* HgBr [I4/mmm]: LDA lowest optical phonon at the zone centre (negative if imaginary) 34.35 cm⁻¹
* Sr2CdAlBi4 [I-4m2]: PBEsol density of states within about 0.2 eV of the Fermi level 0.250 states/eV per atom
* FeNiB2 [Pmc21], +1.6% uniaxial strain along [010]: PBEsol longest distance from B to its first shell of neighbours 2.163 Å, mean transverse strain -0.501 %
* CsLaO2 [P63/mmc], lattice parameters set to CsInO2 values: PBE electron effective mass 0.48 m_e
* AlZrTaC3 [C2/m]: SevenNet-0 (machine-learned potential) shear modulus (Hill average) 132.3 GPa, Young's modulus (Hill average) 334.4 GPa, highest zone-centre vibration of the computed cell 732.1 cm⁻¹, energy relative to the Imm2 order -15.48 meV/atom
* VPt2NiSi2 [Pmc21]: PBE density of states within about 0.4 eV of the Fermi level 0.648 states/eV per atom, spin polarisation near the Fermi level 12.87 %, largest spin moment on one atom 1.443 μB
* In4P3As [Cm]: r2SCAN hole mass (harmonic mean over directions) 0.163 m_e
* Zr2CS2 [I4/mmm], lattice parameters set to Ti2CS2 values: r²SCAN+D3(BJ) mean distance to the nearest neighbour 2.260 Å, mean distance from the Zr site to its 2 nearest neighbours 2.024 Å
* CaZrO3 [P4mm]: PBEsol (remark: without LO-TO splitting) highest zone-center phonon 595 cm-1
* WTeO6 [R-3]: PBE calculated band gap 1.63 eV
* wurtzite MgO [P63mc]: GW (G0W0@LDA) calculated band gap 6.03 eV [measured: MgO (phase not stated): band gap = 7.8 eV (bulk value, approximate)]
* ordered Sn0.75Ge0.25O [C2/m]: rev-vdW-DF2 volume 17.2 Å³/atom
* ThNi2 [Fd-3m]: PBEsol density of states within about 0.2 eV of the Fermi level 0.966 states/eV per atom, shear modulus (Hill average) 47.16 GPa, Young's modulus (Hill average) 127.8 GPa, elastic constant C11 196.3 GPa, elastic constant C12 122.6 GPa, elastic constant C44 55.61 GPa
* Nb2C [P-3m1], -1% biaxial strain in the (0001) plane: WC calculated band gap 0.00 eV [measured: unstrained NbC0.5 (alloy, orthorhombic): band gap = 0 eV (a metal, no gap)]
* YScInN3 [P3m1]: PBEsol volume 12.6 Å³/atom
* Na2SbNbO6 [R-3]: PBEsol (remark: without LO-TO splitting) highest zone-center phonon 871 cm-1
* HfNbCN [R3m]: MACE-MPA-0 (machine-learned potential) volume 11.5 Å³/atom
* NbWSi4 [Cmmm]: PBE volume 14.2 Å³/atom
* InAlSb2 [I-42d], +2% biaxial strain in the (001) plane: HSE06 calculated smallest direct gap 0.944 eV
* Al5P3As2 [R3m]: GFN1-xTB (tight binding) volume 21.5 Å³/atom
* RuBi2FeO6 [R3]: PBEsol density 9.200 g/cm³, mean distance to the nearest neighbour 2.069 Å, lattice constant a 5.618 Å, lattice constant c 13.29 Å, mean distance from the Ru site to its 6 nearest neighbours 2.023 Å
* Tb5Ni2Sb [I4/mcm]: PBE volume 24.6 Å³/atom
* CdZnS2 [P3m1], P3m1 order with 12% unlike pairs: r2SCAN density 4.481 g/cm³, mean distance to the nearest neighbour 2.411 Å, lattice constant a 3.965 Å, lattice constant c 26.34 Å
* MnBi [P63/mmc]: LDA (VWN) density of states within about 0.2 eV of the Fermi level 0.552 states/eV per atom, mean Fermi velocity 5.205 10⁵ m/s, spin polarisation near the Fermi level -1.66 %, largest spin moment on one atom 3.362 μB [measured: ordered moment = 3.9 μB (for Mn, at 5 K, by neutron diffraction, on a single crystal)]